We ran DFT-PBE on LaTiO2S in P4/mmm (under 6 GPa) and found that its lattice constant a is 3.959 Å, its lattice constant c is 4.691 Å, its density is 5.665 g/cm³, its mean distance to the nearest neighbour is 2.217 Å, its shortest distance from La to its first shell of neighbours is 2.799 Å and its longest distance from La to its first shell of neighbours is 3.069 Å.
When Mo2S2SeTe in P3m1 (-1% uniaxial strain along [11-20]) is calculated with hybrid DFT (HSE06), the calculated smallest direct gap is 0.992 eV.
When Re3Sb2S3 in P-62m is calculated with PET-OMAD-S (machine-learned potential), the bulk modulus is 155 GPa.
When NbSnS2 in P63/mmc is calculated with DFT (r2SCAN), the volume is 21.0 Å³/atom. When NbSnS2 (P63/mmc) is measured, the volume is 20.78 Å³/atom (diffraction).
When Sr2HfTiO6 in P4/mmm (uniaxial [100] strain of +1%, laterally clamped) is calculated with DFT (r2SCAN), the energy relative to the unstrained cell is 1.183 meV/atom and the uniaxial stress, positive in tension is 3.245 GPa.
We ran DFT-PBE on wurtzite CdS in P63mc and found that its bulk modulus is 53 GPa. Measurements on it find a bulk modulus of 60.7 GPa (greenockite, single crystal, 298 K, adiabatic, constant electric field).
We ran DFT-PBEsol on Y2MnNiO6 in P-6m2 and found that its density is 5.363 g/cm³, its mean distance to the nearest neighbour is 1.947 Å, its lattice constant a is 3.515 Å, its lattice constant c is 11.21 Å and its mean distance from the Ni site to its 5 nearest neighbours is 1.946 Å.
We ran DFT-PBE on alpha-LiAlO2 in R-3m and found that its mean electron mass is 0.50 m_e.
When GaInAl2O6 in P-3m1 is calculated with MACE-MPA-0 (machine-learned potential), the shear modulus (Hill average) is 89.24 GPa, the Young's modulus (Hill average) is 231.1 GPa, the elastic constant C11 is 288.9 GPa, the elastic constant C12 is 158.5 GPa, the elastic constant C13 is 119.0 GPa and the elastic constant C33 is 318.4 GPa.
We ran GLLB-SC on ordered Ge0.25Si0.75 in P3m1 (biaxial ε_∥ = -1.2%, (0001) plane) and found that its hole mass (harmonic mean over directions) is 0.233 m_e.
When Pt2Cu in I4/mcm is calculated with DFT-PBE (remark: doubtful: it includes the strain energy of another functional's geometry), the energy of formation is 0.10 eV/atom.
We ran DFT-PBEsol on ZrV3O8 in C2/m (uniaxial [010] strain of -2%) and found that its volume is 10.3 Å³/atom.